Simulation summary

Task: estimate the r²SCAN+SOC result for CuHg<sub>2</sub>GaTe<sub>3</sub>S [Cm].
Answer: volume 28.6 Å³/atom

Task: estimate the r2SCAN meta-GGA result for Ra<sub>2</sub>LuBiO<sub>6</sub> [Fm-3m].
Answer: volume 16.0 Å³/atom

Task: estimate the r2SCAN meta-GGA result for PdCoO<sub>2</sub> delafossite (under 10 GPa).
Answer: volume 9.8 Å³/atom

Task: estimate the LAK result for CsBeBr<sub>3</sub> [Cmc2<sub>1</sub>] (remark: doubtful: it relaxed to a cell whose proportions differ from the given one's by over 8%).
Answer: volume 32.8 Å³/atom

Q: What does GGA-PBEsol give for CaMgZnAl [F-43m]?
A: The volume is 20.6 Å³/atom.

Task: estimate the PBEsol+D3 result for Cs2GeP2 [Ibam] (-3.6% biaxial strain in the (100) plane).
Answer: volume 30.8 Å³/atom

Q: What does GGA-PBEsol give for TiNb<sub>2</sub>Ru<sub>3</sub> [P4/mmm]?
A: The volume is 15.0 Å³/atom.

Q: What does MACE-MPA-0 (machine-learned potential) give for Ti<sub>6</sub>Ga<sub>2</sub>N [I4/mmm] (remark: doubtful)?
A: The volume is 15.0 Å³/atom.

Q: What does MS0 give for RuAl [P4/mmm]?
A: The volume is 13.2 Å³/atom.
Experimentally, RuAl (Pm-3m) has a volume of 13.39 Å³/atom (diffraction).

Q: What does PET-OMAD-S (machine-learned potential) give for TaWRu<sub>6</sub> [P4/mmm]?
A: The volume is 14.1 Å³/atom.

Q: What does PET-OMat-S (machine-learned potential) give for ZrSnO4 [Cmmm]?
A: The volume is 12.9 Å³/atom.

Q: What does GGA-PBEsol give for TiRuFeGe [F-43m] (uniaxial [001] strain of +1.5%)?
A: The volume is 12.8 Å³/atom.

Q: What does GGA-PBEsol give for Zr<sub>2</sub>AuZn [P4mm]?
A: The volume is 18.8 Å³/atom.

Q: What does optB86b-vdW give for Pd2HgCu3 [P4/mmm]?
A: The volume is 14.3 Å³/atom.

Task: estimate the GGA-PBEsol result for ScTi [P-6m2] (3/3 SL).
Answer: volume 19.9 Å³/atom

Task: estimate the r²SCAN+D3(BJ)-ATM+SOC result for Hg<sub>3</sub>As<sub>2</sub>Br<sub>2</sub> [P-1].
Answer: volume 30.1 Å³/atom